{"formula": "CeAu2Si2", "sg": "I4/mmm", "xc": "PBEsol+SOC", "theoretical band gap [eV]": 0.0, "measured": "band gap 0 eV (a metal, no gap)"}
{"formula": "Sc3Sb2", "sg": "R-3m", "xc": "PET-OMAD-S (machine-learned potential)", "lowest optical phonon at the zone centre (negative if imaginary) [cm⁻¹]": 59.63}
{"formula": "Zn2HgPI3", "sg": "Pm", "case": "lattice fixed to that of Zn2HgAsI3", "xc": "DFT (PBEsol)", "theoretical band gap [eV]": 1.4}
{"formula": "Ti3Co", "sg": "Immm", "case": "+1.5% shear strain between [100] and [001]", "xc": "r2SCAN meta-GGA", "lowest optical phonon at the zone centre (negative if imaginary) [cm⁻¹]": 143.5}
{"formula": "Cd4Zn3S6Se", "sg": "R3m", "case": "biaxially strained by -0.5% in the (0001) plane", "xc": "Stillinger-Weber (force field)", "remark": "without LO-TO splitting", "highest zone-center phonon [cm-1]": 448}
{"formula": "B6P2AsSb3", "sg": "P3m1", "case": "biaxially strained by -1.6% in the (10-10) plane", "xc": "DFT (PBEsol)", "energy relative to the unstrained cell [meV/atom]": 7.789, "mean in-plane stress, positive in tension [GPa]": -5.441}
{"formula": "Ag2TiInO4", "sg": "C2/m", "xc": "DFT-LDA", "remark": "not the ground state", "theoretical band gap [eV]": 0.0}
{"formula": "beta-NiMn", "case": "ε_[110] = -1.6%, uniaxial", "xc": "HSEsol", "volume [Å³/atom]": 12, "measured": "unstrained NiMn (Pm-3m): volume 13.23 Å³/atom (diffraction)"}